Relaxed structures from a DFT study of Rh on Li's site in LiTaO3 (R3c)

They can include metastable forms and reference structures, such as a clean host or a free molecule. Learned potentials proposed many of the starting structures, and made any amorphous part.

A periodic cell (Li37O114RhTa38, charge +2), relaxed in r2SCAN:
190
Lattice="7.706 10.3812 4.6005 12.8434 -1.483 -4.6005 -5.1374 11.8642 -4.6005" pbc="T T T"
Rh 7.706 10.382 -8.893
O 8.383 8.974 -7.592
O 6.149 10.5 -7.592
O 8.587 11.672 -7.592
Li 5.122 8.873 -6.883
Li 10.302 8.896 -6.884
Li 7.693 13.372 -6.882
Ta 10.291 5.938 -6.176
Ta 2.567 10.363 -6.176
Ta 10.261 14.84 -6.176
Ta 7.707 10.381 -6.09
O 12.202 3.002 -5.231
O 9.272 4.618 -5.229
O 6.789 5.721 -5.232
O 11.924 5.726 -5.223
O 4.501 7.468 -5.236
O 9.626 7.481 -5.249
O 6.727 9.04 -5.221
O 1.567 9.057 -5.222
O 11.834 9.062 -5.234
O -0.932 10.18 -5.23
O 4.236 10.171 -5.249
O 9.359 10.203 -5.223
O 1.934 11.909 -5.231
O 7.036 11.902 -5.224
O 12.203 11.918 -5.233
O 4.13 13.507 -5.231
O 9.26 13.493 -5.247
O 6.786 14.615 -5.236
O 11.916 14.618 -5.23
O 9.631 16.363 -5.224
O 11.852 17.964 -5.228
Li 10.281 2.989 -4.582
Li 2.57 7.411 -4.573
Li 7.714 7.394 -4.557
Li 12.847 7.416 -4.573
Li 0.019 11.846 -4.582
Li 5.117 11.867 -4.557
Li 10.289 11.879 -4.557
Li 7.704 16.314 -4.573
Li 12.82 16.305 -4.582
Ta 10.202 0.058 -3.936
Ta 7.719 4.45 -3.892
Ta 12.846 4.444 -3.878
Ta -0.006 8.897 -3.878
Ta 5.117 8.892 -3.871
Ta 10.29 8.883 -3.87
Ta 2.562 13.334 -3.892
Ta -2.482 13.38 -3.936
Ta 7.711 13.367 -3.87
Ta 12.835 13.358 -3.892
Ta 15.397 17.704 -3.936
Ta 10.276 17.801 -3.878
O 8.636 -0.197 -2.931
O 5.779 1.532 -2.931
O 10.924 1.515 -2.939
O 3.572 3.13 -2.931
O 8.713 3.117 -2.936
O 13.853 3.118 -2.933
O 6.057 4.242 -2.929
O 11.195 4.231 -2.933
O 3.212 5.987 -2.932
O 8.349 5.977 -2.931
O 13.487 5.974 -2.926
O 0.998 7.579 -2.924
O 6.137 7.578 -2.929
O 11.279 7.565 -2.926
O -1.659 8.689 -2.934
O 3.479 8.695 -2.928
O 8.63 8.688 -2.936
O 13.759 8.688 -2.931
O 0.635 10.436 -2.934
O 5.777 10.429 -2.937
O 10.918 10.426 -2.931
O 16.053 10.429 -2.933
O -1.582 12.029 -2.937
O 3.569 12.028 -2.929
O 8.71 12.029 -2.935
O 13.847 12.024 -2.928
O 0.911 13.142 -2.938
O 6.062 13.142 -2.93
O 11.2 13.142 -2.931
O 16.333 13.138 -2.93
O -1.921 14.867 -2.932
O 3.213 14.88 -2.93
O 8.358 14.886 -2.928
O 13.493 14.887 -2.938
O 1.005 16.475 -2.929
O 6.145 16.471 -2.929
O 11.288 16.479 -2.932
O 16.403 16.477 -2.929
O 3.492 17.588 -2.932
O 8.633 17.592 -2.925
O 13.776 17.602 -2.939
O 10.922 19.339 -2.935
Li 7.696 1.487 -2.263
Li -0.004 5.94 -2.277
Li 5.136 5.938 -2.271
Li 10.274 5.924 -2.276
Li 15.405 5.924 -2.277
Li 2.562 10.384 -2.276
Li 7.706 10.38 -2.272
Li 12.837 10.375 -2.271
Li 0.008 14.835 -2.263
Li 5.144 14.826 -2.271
Li 10.281 14.832 -2.276
Li 15.412 14.818 -2.263
Li 7.715 19.277 -2.276
Ta 0.033 2.999 -1.626
Ta 5.156 2.991 -1.614
Ta 10.274 2.96 -1.586
Ta 2.563 7.409 -1.579
Ta 7.706 7.415 -1.585
Ta 12.852 7.411 -1.578
Ta 17.936 7.425 -1.625
Ta -0.003 11.867 -1.586
Ta 5.139 11.863 -1.585
Ta 10.274 11.863 -1.585
Ta 15.381 11.866 -1.614
Ta 2.582 16.283 -1.614
Ta 7.704 16.321 -1.578
Ta 12.849 16.314 -1.586
Ta 5.151 20.717 -1.625
O 1.664 2.757 -0.65
O 17.331 8.962 -0.651
O 1.85 0.025 -0.638
O 4.129 1.618 -0.647
O 6.777 2.756 -0.63
O 4.492 4.489 -0.625
O 9.629 4.49 -0.631
O 1.558 6.089 -0.63
O 6.697 6.096 -0.628
O 11.841 6.088 -0.629
O 4.211 7.208 -0.622
O 9.355 7.201 -0.629
O 14.499 7.202 -0.631
O 1.922 8.949 -0.631
O 7.066 8.948 -0.636
O 12.204 8.942 -0.622
O 4.129 10.545 -0.628
O 9.271 10.544 -0.634
O 14.419 10.544 -0.623
O 19.604 10.488 -0.638
O 11.924 11.649 -0.629
O 1.644 11.664 -0.631
O 6.785 11.654 -0.635
O 17.085 11.665 -0.648
O 4.501 13.401 -0.63
O 9.638 13.4 -0.63
O 14.776 13.39 -0.63
O 1.568 15 -0.629
O 6.706 14.996 -0.62
O 11.849 14.991 -0.629
O 4.21 16.113 -0.624
O 9.358 16.109 -0.631
O 1.907 17.863 -0.649
O 7.065 17.855 -0.632
O 4.125 19.426 -0.649
O 1.666 20.632 -0.637
Li 7.698 4.45 0.017
Li 2.567 4.463 0.025
Li 5.141 8.901 0.007
Li 10.271 8.897 0.007
Li 15.401 8.887 0.025
Li 7.709 13.342 0.007
Li 12.847 13.338 0.017
Li 2.575 13.353 0.017
Li 5.153 17.79 0.025
Ta 5.136 5.932 0.716
Ta 10.272 5.911 0.699
Ta 2.552 10.393 0.699
Ta 7.706 10.381 0.709
Ta 12.843 10.38 0.716
Ta 5.137 14.83 0.716
Ta 10.293 14.838 0.699
O 3.488 5.715 1.675
O 5.781 7.466 1.684
O 10.922 7.457 1.669
O 3.564 9.059 1.672
O 8.713 9.052 1.655
O 13.855 9.063 1.677
O 6.051 10.174 1.654
O 11.194 10.174 1.685
O 8.353 11.919 1.653
O 6.141 13.507 1.686
O 8.631 14.63 1.67
O 5.773 16.368 1.675
Li 7.719 7.423 2.27
Li 5.138 11.847 2.271
Li 10.26 11.871 2.267

A periodic cell (Li37O114RhTa38, charge +4, atomic moments summing to 1.9 μB), relaxed in r2SCAN with forces of up to 0.11 eV/Å left:
190
Lattice="7.706 10.3812 4.6005 12.8434 -1.483 -4.6005 -5.1374 11.8642 -4.6005" pbc="T T T"
O 8.388 8.911 -7.459
O 8.648 11.719 -7.452
O 6.076 10.531 -7.448
Li 5.101 8.889 -6.862
Li 10.299 8.876 -6.874
Li 7.715 13.384 -6.867
Ta 7.704 10.384 -6.265
Ta 10.282 5.919 -6.156
Ta 2.542 10.378 -6.152
Ta 10.274 14.868 -6.144
O 12.158 3.002 -5.192
O 9.259 4.605 -5.217
O 6.783 5.719 -5.218
O 11.925 5.718 -5.211
O 4.505 7.468 -5.235
O 9.641 7.453 -5.211
O 1.546 9.052 -5.216
O 6.722 9.108 -5.155
O 11.823 9.072 -5.239
O -0.927 10.209 -5.204
O 4.192 10.168 -5.21
O 9.295 10.174 -5.151
O 1.913 11.916 -5.211
O 7.087 11.873 -5.157
O 12.199 11.92 -5.222
O 4.122 13.501 -5.222
O 9.272 13.531 -5.212
O 6.775 14.607 -5.236
O 11.924 14.629 -5.211
O 9.62 16.379 -5.204
O 11.864 17.925 -5.191
Li 7.712 7.434 -4.66
Li 5.147 11.842 -4.655
Li 10.25 11.866 -4.657
Li 10.243 2.953 -4.571
Li 2.565 7.418 -4.574
Li 12.838 7.42 -4.577
Li -0.015 11.892 -4.577
Li 7.699 16.309 -4.568
Li 12.866 16.29 -4.557
Ta 10.225 -0.059 -3.857
Ta 7.682 4.406 -3.897
Ta 12.851 4.462 -3.854
Ta -0.004 8.886 -3.858
Ta 5.123 8.889 -3.884
Ta 10.286 8.895 -3.885
Ta 12.886 13.35 -3.898
Ta 2.542 13.378 -3.891
Ta 7.7 13.361 -3.885
Ta 15.46 17.802 -3.864
Ta -2.578 13.431 -3.834
Ta 10.251 17.806 -3.845
Li 7.706 10.379 -3.357
O 8.607 -0.199 -2.914
O 5.76 1.524 -2.905
O 10.927 1.502 -2.943
O 3.574 3.134 -2.937
O 8.707 3.103 -2.937
O 13.866 3.132 -2.926
O 6.049 4.226 -2.91
O 11.2 4.23 -2.914
O 8.359 5.946 -2.905
O 3.197 5.971 -2.93
O 13.5 5.98 -2.915
O 0.994 7.571 -2.919
O 6.13 7.568 -2.915
O 11.3 7.578 -2.918
O -1.655 8.674 -2.922
O 3.476 8.675 -2.917
O 8.632 8.674 -2.919
O 13.782 8.683 -2.92
O 0.626 10.43 -2.919
O 5.765 10.432 -2.923
O 10.929 10.428 -2.916
O 16.044 10.438 -2.935
O -1.598 12.031 -2.946
O 3.539 12.028 -2.9
O 8.718 12.036 -2.924
O 13.854 12.027 -2.913
O 6.057 13.149 -2.909
O 16.335 13.134 -2.906
O 0.901 13.15 -2.93
O 11.211 13.171 -2.906
O -1.897 14.893 -2.907
O 3.202 14.888 -2.918
O 8.335 14.898 -2.918
O 13.498 14.891 -2.936
O 1.005 16.485 -2.909
O 6.132 16.479 -2.929
O 11.277 16.487 -2.913
O 16.409 16.472 -2.92
O 3.49 17.587 -2.929
O 8.615 17.6 -2.911
O 13.777 17.609 -2.934
O 10.904 19.342 -2.922
Li 7.676 1.481 -2.259
Li 5.123 5.929 -2.259
Li 10.314 5.92 -2.331
Li 15.369 5.922 -2.28
Li -0.006 6.004 -2.277
Li 2.533 10.352 -2.31
Li 12.85 10.372 -2.261
Li 5.132 14.83 -2.255
Li 15.418 14.821 -2.268
Li 10.259 14.877 -2.323
Li 7.771 19.241 -2.275
Li 0.019 14.851 -2.249
Ta 7.72 7.331 -1.66
Ta 5.064 11.881 -1.652
Ta 10.333 11.925 -1.663
Ta 5.252 20.614 -1.681
Ta 10.279 2.91 -1.625
Ta 5.105 2.964 -1.578
Ta 0.032 3.128 -1.646
Ta 2.559 7.402 -1.581
Ta 12.857 7.413 -1.578
Ta 17.867 7.356 -1.605
Ta 15.423 11.842 -1.575
Ta -0.029 11.878 -1.609
Ta 2.579 16.34 -1.577
Ta 7.687 16.322 -1.575
Ta 12.872 16.34 -1.614
O 4.049 1.62 -0.66
O 17.102 11.614 -0.651
O 1.697 -0.005 -0.63
O 1.616 2.749 -0.611
O 6.756 2.749 -0.613
O 4.479 4.482 -0.599
O 9.612 4.476 -0.643
O 1.533 6.075 -0.641
O 6.692 6.09 -0.623
O 11.831 6.095 -0.627
O 4.198 7.175 -0.623
O 9.33 7.225 -0.607
O 14.517 7.196 -0.633
O 1.935 8.942 -0.617
O 6.974 8.895 -0.599
O 12.226 8.945 -0.618
O 17.342 8.934 -0.62
O 19.658 10.418 -0.625
O 4.165 10.543 -0.604
O 9.358 10.485 -0.613
O 14.41 10.545 -0.598
O 1.638 11.659 -0.635
O 6.786 11.74 -0.591
O 11.916 11.653 -0.618
O 4.497 13.393 -0.617
O 9.612 13.363 -0.604
O 14.77 13.381 -0.615
O 1.569 15.007 -0.617
O 6.684 15.01 -0.614
O 11.847 14.99 -0.64
O 4.209 16.109 -0.601
O 9.342 16.099 -0.625
O 1.938 17.9 -0.648
O 7.049 17.87 -0.635
O 4.15 19.463 -0.612
O 1.673 20.682 -0.633
Li 10.37 8.835 -0.152
Li 5.037 8.829 -0.094
Li 7.696 13.448 -0.121
Li 7.663 4.436 0.026
Li 15.381 8.887 0.049
Li 12.854 13.325 0.027
Li 2.575 13.362 0.027
Li 2.561 4.489 0.055
Li 5.15 17.781 0.066
Ta 7.722 10.365 0.284
Ta 10.236 5.835 0.637
Ta 10.344 14.846 0.65
Ta 5.134 5.921 0.725
Ta 2.534 10.423 0.671
Ta 12.842 10.385 0.727
Ta 5.121 14.831 0.728
O 10.912 7.45 1.645
O 3.488 5.739 1.693
O 5.772 7.485 1.681
O 3.616 9.094 1.668
O 13.828 9.057 1.691
O 11.161 10.17 1.698
O 6.152 13.489 1.699
O 8.63 14.606 1.659
O 5.781 16.351 1.69
O 8.57 9.117 1.806
O 6.229 10.26 1.841
O 8.354 11.77 1.81
Li 7.666 7.353 2.296
Li 5.07 11.912 2.284
Li 10.351 11.902 2.261
Rh 7.728 10.402 3.108

A periodic cell (Li37O114RhTa38, atomic moments summing to 2 μB), relaxed in r2SCAN with forces of up to 0.11 eV/Å left:
190
Lattice="7.706 10.3812 4.6005 12.8434 -1.483 -4.6005 -5.1374 11.8642 -4.6005" pbc="T T T"
Rh 7.714 10.38 -8.941
O 8.436 8.857 -7.386
O 6.026 10.515 -7.391
O 8.661 11.774 -7.387
Li 5.101 8.865 -6.823
Li 10.326 8.883 -6.823
Li 7.693 13.396 -6.821
Ta 10.275 5.929 -6.171
Ta 2.567 10.38 -6.17
Ta 10.277 14.829 -6.171
Ta 7.706 10.381 -6.128
O 12.204 3.034 -5.227
O 9.277 4.605 -5.213
O 6.793 5.728 -5.217
O 11.924 5.728 -5.213
O 4.501 7.465 -5.214
O 9.64 7.457 -5.2
O 1.57 9.055 -5.212
O 6.713 9.055 -5.17
O 11.837 9.063 -5.213
O -0.904 10.161 -5.227
O 4.208 10.171 -5.2
O 9.352 10.187 -5.169
O 1.92 11.911 -5.215
O 7.054 11.906 -5.171
O 12.195 11.917 -5.217
O 4.134 13.5 -5.215
O 9.274 13.518 -5.198
O 6.784 14.617 -5.214
O 11.925 14.628 -5.214
O 9.63 16.361 -5.214
O 11.824 17.95 -5.224
Li 10.28 2.96 -4.561
Li 2.574 7.416 -4.558
Li 12.84 7.416 -4.559
Li -0.006 11.862 -4.561
Li 7.708 16.307 -4.558
Li 12.848 16.318 -4.561
Li 7.713 7.409 -4.544
Li 5.13 11.861 -4.543
Li 10.278 11.872 -4.543
Ta 10.257 -0.013 -3.867
Ta 7.709 4.448 -3.874
Ta 12.843 4.448 -3.875
Ta -0.001 8.897 -3.875
Ta 5.137 8.897 -3.858
Ta 10.275 8.898 -3.859
Ta 2.566 13.344 -3.873
Ta 7.705 13.347 -3.858
Ta -2.575 13.366 -3.869
Ta 12.842 13.35 -3.874
Ta 10.274 17.795 -3.875
Ta 15.432 17.791 -3.867
O 8.601 -0.193 -2.921
O 5.779 1.532 -2.913
O 10.926 1.512 -2.911
O 3.571 3.127 -2.911
O 8.711 3.122 -2.915
O 13.85 3.133 -2.911
O 6.061 4.249 -2.919
O 11.198 4.234 -2.915
O 3.217 5.983 -2.918
O 8.353 5.978 -2.913
O 13.487 5.983 -2.92
O 1.006 7.576 -2.917
O 6.137 7.572 -2.9
O 11.278 7.572 -2.906
O -1.644 8.686 -2.913
O 3.486 8.694 -2.908
O 8.63 8.69 -2.902
O 13.76 8.693 -2.917
O 0.636 10.432 -2.915
O 5.779 10.429 -2.903
O 10.925 10.428 -2.901
O 16.055 10.429 -2.913
O -1.588 12.029 -2.91
O 3.569 12.024 -2.911
O 8.71 12.028 -2.9
O 13.839 12.025 -2.917
O 0.916 13.141 -2.917
O 6.056 13.147 -2.901
O 11.197 13.143 -2.913
O 16.334 13.139 -2.913
O -1.901 14.894 -2.923
O 3.217 14.873 -2.919
O 8.354 14.881 -2.909
O 13.491 14.883 -2.918
O 16.417 16.446 -2.921
O 1.005 16.476 -2.911
O 6.141 16.469 -2.916
O 11.285 16.48 -2.912
O 3.491 17.59 -2.912
O 8.626 17.588 -2.919
O 13.78 17.607 -2.911
O 10.912 19.328 -2.914
Li 7.698 1.487 -2.256
Li 0 5.947 -2.26
Li 5.137 5.931 -2.257
Li 10.275 5.925 -2.26
Li 15.398 5.923 -2.26
Li 2.562 10.382 -2.259
Li 12.844 10.38 -2.257
Li 0.006 14.833 -2.258
Li 5.136 14.83 -2.256
Li 10.28 14.833 -2.259
Li 15.411 14.822 -2.258
Li 7.719 19.269 -2.26
Li 7.706 10.38 -2.248
Ta 0.015 2.998 -1.603
Ta 5.145 2.97 -1.571
Ta 10.274 2.953 -1.576
Ta 2.568 7.417 -1.571
Ta 7.705 7.41 -1.565
Ta 12.842 7.41 -1.572
Ta 17.944 7.409 -1.603
Ta -0.009 11.87 -1.577
Ta 5.135 11.866 -1.565
Ta 10.28 11.863 -1.566
Ta 15.404 11.868 -1.573
Ta 2.569 16.304 -1.571
Ta 7.71 16.312 -1.571
Ta 12.855 16.317 -1.576
Ta 5.161 20.729 -1.605
O 2.051 0.075 -0.679
O 19.465 10.632 -0.673
O 1.612 20.438 -0.675
O 4.156 1.671 -0.584
O 1.643 2.767 -0.605
O 6.795 2.765 -0.618
O 4.492 4.505 -0.624
O 9.631 4.489 -0.615
O 1.57 6.093 -0.613
O 6.707 6.085 -0.612
O 11.842 6.084 -0.618
O 4.216 7.209 -0.619
O 9.357 7.204 -0.612
O 14.49 7.21 -0.614
O 7.068 8.945 -0.609
O 12.203 8.944 -0.621
O 17.336 8.938 -0.606
O 1.919 8.95 -0.62
O 4.131 10.542 -0.61
O 9.273 10.546 -0.606
O 14.406 10.534 -0.622
O 1.641 11.662 -0.615
O 6.782 11.654 -0.608
O 11.929 11.663 -0.613
O 17.028 11.662 -0.589
O 4.487 13.398 -0.613
O 9.636 13.399 -0.613
O 14.761 13.401 -0.619
O 1.568 14.98 -0.616
O 6.706 14.992 -0.618
O 11.849 14.995 -0.613
O 4.226 16.106 -0.624
O 9.361 16.111 -0.619
O 1.94 17.815 -0.587
O 7.063 17.841 -0.615
O 4.145 19.441 -0.604
Li 7.707 4.446 0.047
Li 2.572 4.454 0.045
Li 5.138 8.897 0.029
Li 10.277 8.896 0.028
Li 15.407 8.895 0.045
Li 2.568 13.347 0.046
Li 7.708 13.347 0.029
Li 12.846 13.348 0.047
Li 5.143 17.791 0.045
Ta 5.132 5.924 0.723
Ta 10.271 5.915 0.721
Ta 2.557 10.39 0.721
Ta 7.705 10.38 0.74
Ta 12.853 10.379 0.723
Ta 5.133 14.838 0.723
Ta 10.289 14.834 0.721
O 3.487 5.73 1.686
O 5.768 7.466 1.658
O 10.938 7.451 1.67
O 3.553 9.049 1.674
O 8.708 9.051 1.689
O 13.844 9.053 1.687
O 6.053 10.179 1.687
O 11.201 10.16 1.658
O 8.358 11.915 1.687
O 6.15 13.518 1.661
O 8.628 14.644 1.672
O 5.788 16.362 1.685
Li 7.685 7.411 2.347
Li 10.289 11.848 2.338
Li 5.143 11.884 2.343

A periodic cell (Li37O114RhTa38, charge -2), relaxed in r2SCAN with forces of up to 0.11 eV/Å left:
190
Lattice="7.706 10.3812 4.6005 12.8434 -1.483 -4.6005 -5.1374 11.8642 -4.6005" pbc="T T T"
O 8.364 8.941 -7.473
O 6.066 10.534 -7.398
O 8.625 11.74 -7.362
Li 10.283 8.933 -6.881
Li 5.11 8.875 -6.825
Li 7.678 13.381 -6.796
Ta 10.261 5.936 -6.183
Ta 2.568 10.373 -6.166
Ta 7.697 10.392 -6.178
Ta 10.29 14.782 -6.195
O -0.866 10.099 -5.276
O 12.261 2.97 -5.194
O 9.272 4.594 -5.234
O 6.808 5.749 -5.221
O 11.911 5.709 -5.232
O 4.515 7.473 -5.215
O 9.624 7.452 -5.201
O 1.584 9.026 -5.212
O 6.714 9.055 -5.175
O 11.817 9.06 -5.236
O 4.21 10.173 -5.198
O 9.341 10.168 -5.189
O -2.94 11.809 -5.209
O 1.906 11.891 -5.198
O 7.043 11.9 -5.162
O 12.192 11.925 -5.218
O 4.133 13.487 -5.215
O 9.274 13.512 -5.182
O 6.777 14.603 -5.215
O 11.944 14.632 -5.227
O 9.648 16.353 -5.221
O 11.839 17.939 -5.222
Li 10.311 2.91 -4.599
Li 2.595 7.417 -4.553
Li 12.835 7.398 -4.571
Li -0.082 11.874 -4.568
Li 10.273 11.86 -4.564
Li 7.731 16.283 -4.579
Li 12.859 16.313 -4.561
Li 7.713 7.418 -4.527
Li 5.129 11.858 -4.527
Ta -2.744 13.388 -3.99
Ta 12.825 4.394 -3.91
Ta 7.718 4.464 -3.87
Ta 0.005 8.884 -3.878
Ta 5.158 8.904 -3.862
Ta 10.267 8.907 -3.875
Ta 2.573 13.329 -3.866
Ta 7.7 13.328 -3.857
Ta 12.84 13.355 -3.879
Ta 10.271 17.77 -3.89
Ta 15.414 17.845 -3.883
Ta 10.247 -0.054 -3.839
O 3.619 3.147 -2.96
O 8.571 -0.199 -2.903
O 5.777 1.514 -2.92
O 10.909 1.502 -2.895
O 8.698 3.121 -2.91
O 13.831 3.145 -2.872
O 11.179 4.224 -2.924
O 6.077 4.257 -2.92
O 3.245 6.002 -2.927
O 8.354 5.986 -2.917
O 13.468 5.975 -2.939
O 1.012 7.564 -2.914
O 6.144 7.585 -2.877
O 11.268 7.572 -2.921
O -1.649 8.695 -2.922
O 3.494 8.708 -2.914
O 8.631 8.701 -2.89
O 13.749 8.686 -2.926
O 0.621 10.431 -2.935
O 5.796 10.43 -2.889
O 10.923 10.432 -2.914
O 16.042 10.438 -2.918
O 3.58 12.02 -2.908
O 8.702 12.016 -2.894
O 13.827 12.023 -2.929
O -1.584 12.098 -2.929
O 6.061 13.143 -2.874
O 11.199 13.145 -2.934
O 16.35 13.129 -2.899
O 0.928 13.154 -2.909
O -1.957 14.886 -2.914
O 3.22 14.87 -2.922
O 8.358 14.869 -2.914
O 13.505 14.891 -2.926
O 6.145 16.435 -2.925
O 1.013 16.475 -2.917
O 11.289 16.473 -2.915
O 16.417 16.486 -2.933
O 3.507 17.583 -2.918
O 8.623 17.574 -2.924
O 13.77 17.608 -2.931
O 10.908 19.313 -2.914
Li 7.688 1.482 -2.259
Li 5.157 5.931 -2.25
Li 10.266 5.927 -2.276
Li 15.387 5.909 -2.281
Li 2.549 10.397 -2.253
Li 12.838 10.372 -2.266
Li -0.032 14.826 -2.296
Li 10.289 14.82 -2.255
Li 15.422 14.836 -2.271
Li 7.751 19.254 -2.251
Li -0.002 5.903 -2.243
Li 5.131 14.816 -2.234
Li 7.717 10.382 -2.134
Ta 5.189 20.643 -1.66
Ta 0.124 2.855 -1.594
Ta 10.271 2.936 -1.592
Ta 5.15 2.961 -1.57
Ta 2.584 7.426 -1.574
Ta 12.843 7.377 -1.599
Ta 17.942 7.413 -1.588
Ta -0.07 11.888 -1.625
Ta 10.273 11.862 -1.562
Ta 15.385 11.887 -1.563
Ta 2.579 16.304 -1.562
Ta 7.717 16.299 -1.577
Ta 12.865 16.318 -1.577
Ta 7.71 7.459 -1.531
Ta 5.165 11.849 -1.535
O 19.232 10.705 -0.703
O 9.676 13.45 -0.674
O 1.634 20.505 -0.657
O 4.137 1.681 -0.626
O 6.805 2.75 -0.628
O 1.825 3.006 -0.639
O 4.532 4.523 -0.632
O 9.621 4.473 -0.618
O 11.845 6.048 -0.639
O 1.586 6.122 -0.596
O 6.729 6.099 -0.596
O 4.232 7.223 -0.616
O 9.382 7.186 -0.627
O 14.487 7.196 -0.624
O 12.199 8.923 -0.634
O 17.298 8.907 -0.569
O 1.92 8.952 -0.626
O 4.125 10.537 -0.61
O 14.383 10.517 -0.644
O 9.278 10.569 -0.59
O 1.615 11.647 -0.631
O 6.771 11.623 -0.551
O 11.927 11.661 -0.613
O 4.49 13.384 -0.595
O 14.727 13.421 -0.631
O 1.58 14.978 -0.616
O 6.713 14.975 -0.624
O 11.871 15.011 -0.624
O 4.23 16.09 -0.62
O 9.371 16.125 -0.626
O 1.938 17.828 -0.61
O 7.057 17.808 -0.604
O 4.138 19.419 -0.632
O 7.115 8.96 -0.544
O 16.938 11.676 -0.528
Li 7.703 4.436 0.046
Li 10.249 8.899 -0.022
Li 2.554 13.332 0.036
Li 7.743 13.341 0.013
Li 2.648 4.548 0.072
Li 5.173 8.927 0.056
Li 15.38 8.879 0.051
Li 12.832 13.36 0.055
Li 5.129 17.769 0.056
Ta 5.152 5.935 0.725
Ta 10.282 5.877 0.699
Ta 2.538 10.41 0.708
Ta 12.86 10.356 0.703
Ta 5.165 14.804 0.742
Ta 10.279 14.853 0.728
Ta 7.768 10.444 0.924
O 8.556 12.139 1.406
O 8.787 8.951 1.577
O 11.202 10.141 1.64
O 3.498 5.724 1.669
O 11.004 7.388 1.662
O 5.781 7.476 1.674
O 13.845 9.036 1.682
O 3.55 9.066 1.685
O 6.02 10.198 1.689
O 6.203 13.514 1.662
O 8.665 14.678 1.69
O 5.78 16.358 1.681
Li 10.422 11.879 2.194
Li 7.69 7.389 2.318
Li 5.108 11.924 2.343
Rh 7.924 10.86 3.845
